iron telluride [No. 194], in the unit cell of MnTe; revTPSS; average DOS within approximately ±0.2 eV of the Fermi level 1.339 states/eV per atom; highest spin magnetic moment among all atomic sites 3.071 μ_B [observed: unstrained FeTe (P4/nmm): ordered moment = 2 μB (for Fe, approximate value, slight excess Fe, neutron diffraction)]
Zr2Hf2S3Se5, sheet; DFT-LDA (remark: doubtful); IP 6.01 eV
ordered Ta0.8Nb0.2C [No. 166], +3% isotropic strain within the (0001) plane; optB88-vdW; computed energy band gap 0.00 eV
GaVGe2 [R3m], at 2 GPa; DFT-LDA; average DOS within approximately ±0.2 eV of the Fermi level 0.668 states/eV per atom; mean Fermi speed 4.406 10⁵ m/s
YScSi2O7 [C2], +2% uniaxial strain along [100]; GW (G0W0 from PBEsol); computed smallest direct gap 7.277 eV
TiFe2PbO6 [No. 146]; PBE+U; computed smallest direct gap 1.626 eV
PtMgSr3O6 [No. 167], uniaxial [1-100] strain of -2.4%, laterally clamped; GGA-PBE; E_strain 5.229 meV per atom; uniaxial stress σ (positive in tension) -4.807 GPa
cubic potassium niobate, -1% isotropic strain within the (001) plane; GGA-PBEsol; computed smallest direct gap 2.179 eV
Nb2TaN3 [No. 187], +1.5% isotropic strain within the (0001) plane; GGA-PBEsol; average volume per atom 10.9 Å³ per atom
h-MgO [P63/mmc]; TPSS; average volume per atom 11.2 Å³ per atom [observed: MgO (Fm-3m): volume = 9.34 Å³/atom (300 K, diffraction)]
ordered Si0.5Ge0.5 [No. 164]; GFN1-xTB (tight binding); average volume per atom 23.1 Å³ per atom
NbMoS4 [P-6m2], at 0.5 GPa; optB88-vdW; electronic density of states at the Fermi level N(EF) 0.467 states/eV per atom
HfSi2C3 [No. 119]; GGA-PBEsol; ΔHf -0.05 eV per atom
ordered Ge0.5Si0.5P [No. 156]; PET-OMat-S+D3(BJ) (machine-learned potential) (remark: without LO-TO splitting); highest optical phonon frequency at Γ 507 cm^-1
hcp cesium; GGA-PBE; average volume per atom 117.9 Å³ per atom [observed: Cs (Im-3m): volume = 110.45 Å³/atom (5 K, diffraction)]
PbSnSi [No. 156]; PET-MAD-S 1.6 (machine-learned potential); lowest optical-branch frequency at the BZ center (negative for an imaginary mode) 23.20 cm^-1